{"formula": "alpha-plumbic oxide", "case": "uniaxial [100] strain of -2.4%", "experiment": "unstrained PbO2 (Pbcn): volume = 13.49 Å³/atom (diffraction)", "xc": "MACE-MPA-0 (machine-learned potential)", "cell volume per atom [Å³ per atom]": 14.4}